DFT results

crystal	symmetry	case	experimental value	functional	volume per atom [Å3/atom]
Ge-IV	-	+1.5% biaxial strain in the (110) plane	unstrained Ge (Fd-3m): volume = 22.64 Å³/atom (298 K, diffraction)	DFT (PBE)	22.7
RuNiGe2	P21	+1% biaxial strain in the (010) plane	-	PET-MAD-S 1.6 (machine-learned potential)	13.5
NbTaO5	C2/m, No. 12	-2% uniaxial strain along [010]	-	PET-OMat-S (machine-learned potential)	14.1
AlVN2H	P-6m2	-1% biaxial strain in the (0001) plane	-	DFT (PBEsol)	8.6
AlB2As3	P-6m2, No. 187	-	-	PBE+D3(BJ)	17.5
VSe	Cmcm, No. 63	-	VSe (P63/mmc): volume = 16.59 Å³/atom (diffraction)	WC	17.3
Ga3P2N	Cmc21, No. 36	+0.8% uniaxial strain along [001]	-	MACE-MPA-0 (machine-learned potential)	17.4
ZnCd3S4	P-43m, No. 215	-	-	r2SCAN meta-GGA	23.8